r2SCAN+rVV10 gives Li2Ti2WOF14 [C2] a shear modulus of 27 GPa and a Young's modulus of 59 GPa.
GGA-PBE predicts that Eu2Ni3Si5 [Ibam, no. 72] has a shear modulus of 70 GPa and a Young's modulus of 173 GPa.
r2SCAN meta-GGA predicts that Au4In [P21/m, no. 11] has a shear modulus of 20 GPa and a Young's modulus of 58 GPa.
r2SCAN meta-GGA predicts that GdNiSb [F-43m, no. 216] has a shear modulus of 57 GPa and a Young's modulus of 143 GPa.
r2SCAN meta-GGA gives LaNi2In [Pmma] a shear modulus of 28 GPa and a Young's modulus of 76 GPa.
r2SCAN meta-GGA gives Nd2ZnGa [Fm-3m, no. 225] a shear modulus of 31 GPa and a Young's modulus of 80 GPa.
GGA-PBE gives BaCo2Ru2B4 [P-4, no. 81] a shear modulus of 96 GPa and a Young's modulus of 245 GPa.
r2SCAN meta-GGA gives VAlB3 [Cmcm] a shear modulus of 155 GPa and a Young's modulus of 381 GPa.
GGA-PBE predicts that GdPt2Si2 [P4/nmm, no. 129] has a shear modulus of 37.8 GPa and a Young's modulus of 105 GPa.
GGA-PBE gives ZrTi2W2 [I4/mmm, no. 139] a shear modulus of 61 GPa and a Young's modulus of 161 GPa.
r2SCAN meta-GGA gives LaIrIn5 [P4/mmm, no. 123] a shear modulus of 42.9 GPa and a Young's modulus of 109 GPa.
r2SCAN meta-GGA predicts that potassium monophosphide [P212121, no. 19] has a shear modulus of 11 GPa and a Young's modulus of 28 GPa.
r2SCAN meta-GGA gives Ba2LaTaO6 [C2/m, no. 12] a shear modulus of 45 GPa and a Young's modulus of 122 GPa.
r2SCAN+rVV10 predicts that Rb3CuAu2Bi2 [C2/m, no. 12] has a shear modulus of 9.7 GPa and a Young's modulus of 25.2 GPa.
r2SCAN meta-GGA predicts that UWO6 [R-3] has a shear modulus of 46 GPa and a Young's modulus of 95 GPa.
r2SCAN meta-GGA predicts that KTaO2(TeO3) [C2/m, no. 12] has a shear modulus of 26.4 GPa and a Young's modulus of 62 GPa.
r2SCAN+rVV10 gives Tl2SrO4 [Fd-3m, no. 227] a shear modulus of 19 GPa and a Young's modulus of 55 GPa.
r2SCAN+rVV10 gives ThAsTe [P4/nmm, no. 129] (NSP calculation) a shear modulus of 38.9 GPa and a Young's modulus of 101 GPa.
r2SCAN+rVV10 gives Li4CaAs2 [R-3m] a shear modulus of 37.8 GPa and a Young's modulus of 87.7 GPa.
r2SCAN meta-GGA gives WNiSi [P-62m] a shear modulus of 100 GPa and a Young's modulus of 267 GPa.
r2SCAN meta-GGA gives Nb5Al4C5N4 [R3m, no. 160] a shear modulus of 160 GPa and a Young's modulus of 398 GPa.
r2SCAN meta-GGA predicts that titanium [P6/mmm, no. 191] has a shear modulus of 70 GPa and a Young's modulus of 177 GPa. In experiments on it, the shear modulus is 60 GPa (polycrystal, resonant ultrasound) and the Young's modulus is 152 GPa (polycrystal, resonant ultrasound).
r2SCAN meta-GGA predicts that ZrNiBi [F-43m] has a shear modulus of 44 GPa and a Young's modulus of 116 GPa.
r2SCAN meta-GGA predicts that ReRuAl2 [P4/nmm, no. 129] has a shear modulus of 128.2 GPa and a Young's modulus of 322 GPa.